Formula & Space group & experimental value & Functional & Remark & Result \\
\hline
MgCu2In2S5 & Cm & - & r2SCAN+D4 & - & calculated energy gap 0.46 eV \\
CsBiSeTe & R3m & - & HSE & doubtful & harmonic mean of the directional hole effective masses 0.602 mₑ \\
RhPb2 & Fm-3m & RhPb2 (I4/mcm): volume = 21.64 Å³/atom (diffraction) & WC & - & average volume per atom 23.8 A^3/atom \\
alpha-nitrogen (N) & - & - & SevenNet-0+D3(BJ) (machine-learned potential) & doubtful: the result may have an error that comes from the set-up or the analysis & frequency of the lowest Γ-point optical mode (negative values denote imaginary frequencies) -31.86 1/cm \\